Calculated properties

Calculations on tetragonal Sc2HfTiRu2Co2 (P4mm) with DFT (r2SCAN) yield a calculated bandgap of 0.00 eV.
With hybrid DFT (HSE06), we obtain for orthorhombic SrO2 (Pnma) ((001)-plane biaxial strain: -1.6%) a calculated bandgap of 4.33 eV.
Calculations on Rb2NaFeBr6 (Fm-3m) with M06-SX (remark: not the ground state) yield a calculated bandgap of 2.78 eV.
With hybrid DFT (HSE06), we obtain for Sn2WMoTe8 (P3m1) a calculated bandgap of 0.00 eV.
With DFT (r2SCAN), we obtain for Co2Pt7 (Fmmm) a calculated bandgap of 0.00 eV.
Calculations on orthorhombic ScHfNO2 (I212121) with PBE0 yield a calculated bandgap of 4.29 eV.
Calculations on tetragonal CaCo2Sn2 (I4/mmm) with hybrid DFT (HSE06) yield a calculated bandgap of 0.00 eV.
With DFT (r2SCAN), we obtain for BaIrAlO6 (P-31c) a calculated bandgap of 0.00 eV.
Calculations on monoclinic Sc3CoRh2Pt6 (C2/m) with hybrid DFT (HSE06) yield a calculated bandgap of 0.00 eV.
Calculations on InPTe (C2/m) with HSE06+D3(BJ) yield a calculated bandgap of 0.00 eV.
With GW (G0W0@PBE), we obtain for tetragonal InAlP2 (P-4m2) a calculated bandgap of 2.24 eV. As measured, In0.5Al0.5P (zincblende random alloy, F-43m) has a smallest direct gap of 2.6 eV (film, low-temperature optical absorption).
With hybrid DFT (HSE06), we obtain for trigonal Ga2AlBP3Sb (P3m1) ((0001)-plane biaxial strain: +1.5%) a calculated bandgap of 0.00 eV.